Calculated properties

Pb5CdS4Se2 (space group C2/m)
functional: PW91
remark: doubtful: it includes the strain energy of another functional's geometry
formation energy per atom: -0.54 eV per atom

Na2Si2O5 (sodium disilicate) (space group Ccc2, #37)
functional: LDA
calculated smallest direct gap: 4.256 eV

HfTi3Si3Ge (space group Pm, #6)
functional: r2SCAN
remark: doubtful: it includes the strain energy of another functional's geometry
formation energy per atom: -0.75 eV per atom

Fe2OSe (space group Cmmm, #65), (001) biaxial strain, ε = +1%
functional: PET-OMat-S (machine-learned potential)
ΔE vs. the undeformed cell: 2.446 meV atom⁻¹
mean in-plane stress σ_∥ (positive = tensile): 2.240 GPa

Co4NiSi10 (space group Immm, #71), (001) biaxial strain, ε = -0.8%
functional: PBEsol
mean atomic volume: 12.5 Å³ per atom

WMoS4, sheet, in-plane uniaxial ε = +1%, ⊥ shortest lattice translation
functional: PBEsol
in-plane transverse strain: -0.141 %

Al5P4Bi (space group I-4, #82)
functional: revPBE+D3
remark: without LO-TO splitting
highest-frequency Γ mode without LO–TO splitting: 433 cm⁻¹

TiCu (space group P-6m2, #187)
functional: EAM (force field)
remark: doubtful: it relaxed to a cell whose proportions differ from the given one's by over 8%
bulk elastic modulus: 97 GPa

MnFe2Co (space group P3m1, #156)
functional: MACE-MPA-0 (machine-learned potential)
mean atomic volume: 10.7 Å³ per atom

Y2AlGaO6 (space group R3, #146)
functional: r2SCAN
formation energy per atom: -3.16 eV per atom

Y2GaAl3N6 (space group Cm, #8), lattice parameters set to In2GaAl3N6 values
functional: PBE
nearest-neighbor distance averaged over all atoms: 1.942 angstrom
average distance from the Y site to its 4 nearest neighbors: 2.199 angstrom

GeSi3O8 (space group Cmmm, #65), (001) biaxial strain, ε = +2.4%
functional: PBE0@PBE
calculated bandgap energy: 6.40 eV

tausonite (strontium titanate), (111) biaxial strain, ε = -4.5%
functional: r2SCAN
calculated smallest direct gap: 2.375 eV
measured: unstrained SrTiO3 (cubic perovskite, Pm-3m): smallest direct gap = 3.77 eV (single crystal, 300 K, spectroscopic ellipsometry)

PbGeO3 (lead metagermanate) (space group Pm-3m, #221), +2% axial strain in the [001] direction
functional: HSE06
calculated smallest direct gap: 2.790 eV

AgCuAl2 (space group P-6m2, #187), (0001) biaxial strain, ε = -1%
functional: r2SCAN
remark: doubtful
ΔE vs. the undeformed cell: 2.326 meV atom⁻¹

rutile-type magnesium fluoride, +0.8% axial strain in the [110] direction
functional: vdW-DF-C09
electron effective mass m*: 0.52 m₀